DFT results

Experiment gives unstrained SrIn2O4 (orthorhombic, Pnma) a band gap of 3.67 eV (powder, diffuse reflectance). At the r²SCAN-L level, SrIn2O4 (space group Ama2) (+1.5% biaxial strain in the (001) plane, other dimensions held) shows a theoretical lowest direct band-gap energy E_dir of 1.513 eV.
According to PBEsol, Ni7Ge2Si2 (space group P3m1, #156) (pressure: 6 GPa) has an average volume per atom of 11 A^3/atom.
According to rev-vdW-DF2, W2ReSSe5 (space group Cm, #8) ((001) plane strained biaxially by -1.5%) has a near-Fermi-level density of states (DOS, window half-width ≈ 0.2 eV) of 0.366 states/eV per atom, an E_strain of 5.273 meV atom⁻¹ and a mean in-plane normal stress in the tension-positive convention of -2.852 GPa.
According to r2SCAN, Pt2GeSn (space group Fdd2) has a ΔEf of -0.5 eV per atom.
At the LDA level, PuRu (space group Pm-3m, #221) (+2.4% uniaxial strain parallel to [110]) (remark: doubtful) shows a magnetization M of 2.1 μ_B/atom.
At the CAM-B3LYP level, CaAl2Te4 (space group I422) (+2% biaxial strain in the (110) plane) shows a theoretical bandgap of 4.6 eV.
At the BEEF-vdW level, RuCo4NiPt2 (space group R-3m, #166) shows a near-Fermi-level density of states (DOS, window half-width ≈ 0.2 eV) of 1.576 states/eV per atom, a spin polarization around the Fermi energy of -74.38 % and a maximum site-projected spin moment of 1.934 μ_B.
At the vdW-DF-cx level, Ni3AuSn2 (space group P6/mmm, #191) (P6/mmm-ordered, unlike-pair fraction 33%) (remark: doubtful) shows a near-Fermi-level density of states (DOS, window half-width ≈ 0.4 eV) of 0.571 states/eV per atom.
At the LDA level, MgMn2B2 (space group I4/mmm, #139) shows an average volume per atom of 10 A^3/atom.
At the r²SCAN+rVV10 level, Ag6Si (space group R-3m, #166) shows a theoretical bandgap of 0.0 eV.
At the MACE-MPA-0 (machine-learned potential) level, Sr2ZnBN3 (space group P4/mmm, #123) (remark: without LO-TO splitting) shows an ω_max(Γ) of 1745 1/cm.
As measured, unstrained Cu3SbSe4 (I-42m) has a volume of 22.59 Å³/atom (diffraction). According to PET-OMAD-S (machine-learned potential), famatinite-type Cu3SbSe4 ((110) plane strained biaxially by -0.75%) has an average volume per atom of 22 A^3/atom.